Computed values

Q: What does PET-MAD-S 1.6 (machine-learned potential) give for Na2LiTlI4 (space group Cmmm)?
A: The volume is 34.0 Å³ per atom.

Q: What does PBEsol give for GaBiF6 (space group R-3) (remark: doubtful)?
A: The mean electron mass is 0.74 electron masses.

Q: What does SevenNet-l3i5 (machine-learned potential) give for ZrHfGe2O8 (space group Cm) (at 5 gigapascals)?
A: The volume is 12.3 Å³ per atom.

Q: What does r2SCAN give for GaIn2P3 (space group I-4m2) (at 4 gigapascals)?
A: The change in volume is -4.759 %.

Task: estimate the PET-OMAD-S+D3(BJ) (machine-learned potential) result for InGa3As4 (space group Amm2).
Answer: mean lattice thermal conductivity at 300 K 15.01 W/(m K) and mean lattice thermal conductivity at 300 K with a single isotope of each element 15.12 W/(m K)

Q: What does r2SCAN give for SbOF (space group R-3m)?
A: The volume is 15.5 Å³ per atom.
As measured, SbOF (Pnma) has a volume of 16.62 Å³/atom (diffraction).

Q: What does PBEsol give for Zn3AsCl3 (space group Pm)?
A: The bulk modulus is 27 GPa.

Task: estimate the r2SCAN result for CrB-type CaSi (uniaxial strain ∥ [100]: -1%).
Answer: volume 23.6 Å³ per atom
Experiment gives unstrained CaSi (Cmcm) a volume of 24.22 Å³/atom (diffraction).